{"compound": "Nb₄B₂SnP", "space_group": "P6̄m2", "method": "WC", "formation energy from the elements [eV per atom]": -0.71}
{"compound": "In₃Ga₂P₂Bi₃", "space_group": "C2", "method": "r²SCAN", "lowest optical-branch frequency at the BZ center (negative for an imaginary mode) [cm^-1]": 44.35}
{"compound": "CS14", "space_group": "R-3m", "system": "at 3 GPa", "method": "HSE06+D3", "volume change [%]": -20.46}
{"compound": "WCo3Al2", "space_group": "P4/mmm", "system": "+1.5% biaxial strain in the (001) plane, other dimensions held", "method": "HSE06", "theoretical energy band gap [eV]": 0.00}
{"compound": "GaAlAsSb", "space_group": "P3m1", "method": "r²SCAN", "volume [Å³ per atom]": 25.9}
{"compound": "L12 Rh₃Nb", "method": "HSE06", "volume [Å³ per atom]": 14.2, "expt.": "volume 14.43 Å³/atom (diffraction)"}
{"compound": "RuNb₄", "space_group": "I4/m", "method": "LDA", "remark": "doubtful: it includes the strain energy of another functional's geometry", "formation energy from the elements [eV per atom]": -0.14}
{"compound": "Al₅Ni", "space_group": "C2/m", "method": "PBEsol", "DOS near E_F (about ±0.2 eV) [states/eV per atom]": 0.387, "Hill-averaged shear modulus G_H [GPa]": 45.29, "Young's modulus E in the Hill approximation [GPa]": 119.1, "directionally averaged bare plasma frequency [eV]": 7.408, "orientationally averaged ρλ figure of merit [10⁻¹⁶ Ω m²]": 9.011, "Poisson's ratio (Voigt–Reuss–Hill average)": 0.315}